Simulation summary

Ag4Pd4Ge (I4/mmm) by PET-OMat-S (machine-learned potential) => lowest Γ-point phonon frequency excluding acoustic modes (imaginary reported as negative) 77.85 cm⁻¹
ordered ZnS0.25Se0.75 (I-42m), uniaxial [001] strain of +2% by PBEsol => lowest Γ-point phonon frequency excluding acoustic modes (imaginary reported as negative) 71.87 cm⁻¹, mean clamped-ion dielectric constant 7.100, n∞ (orientational average) 2.665
TeO2 (Fdd2) by HSE06 (remark: doubtful: it relaxed to a cell whose proportions differ from the given one's by over 8%) => computed Eg 4.46 eV; vs experimental value: TeO2 (P41212): optical gap 3.69 eV (from a Tauc plot for an indirect gap, at room temperature, by diffuse reflectance, on a powder)
SrSnS2 (R-3m) by LDA (remark: without LO-TO splitting) => highest optical phonon frequency at Γ 245 cm⁻¹
Ta3Pt4 (I4/mmm) by optB86b-vdW (remark: doubtful: it includes the strain energy of another functional's geometry) => formation energy per atom -0.67 eV/atom
SrCaTi2O6 (Imm2) by mTASK => computed direct gap Eg,dir 3.370 eV
Y2CN2O2 (P-3m1), (0001) biaxial strain, ε = +1.5% by r2SCAN => computed Eg 4.26 eV
ZnHgSn2As4 (I-4) by PBEsol => polycrystalline shear modulus in the Voigt-Reuss-Hill approximation 27.48 GPa, Young's modulus (Voigt–Reuss–Hill average) 71.19 GPa, highest Γ-point phonon frequency of the simulation cell 228.7 cm⁻¹, HgSnAs2–ZnSnAs2 mixing energy (I-42d endmembers as reference) 4.888 meV/atom, isotropic Poisson ratio (VRH) 0.295, longitudinal acoustic velocity (polycrystalline average) 3.881 km s⁻¹
Be2CdSe2Te (Cmc21) by r2SCAN (remark: without LO-TO splitting) => highest optical phonon frequency at Γ 501 cm⁻¹
MnPt3Ga2 (P-3m1) by OFR2 (remark: not the ground state) => formation energy per atom -0.55 eV/atom
Ba3La (Cmmm) by r2SCAN => N(E) within ~0.2 eV of EF 1.380 states/eV per atom, intraband plasma frequency ωp (isotropic average) 2.502 eV, directionally averaged resistivity–mean free path product 28.14 10⁻¹⁶ Ω m²
AlB3PNAs2 (Cm) by PET-MAD-S 1.6 (machine-learned potential) => atomic volume 12.7 Å³ per atom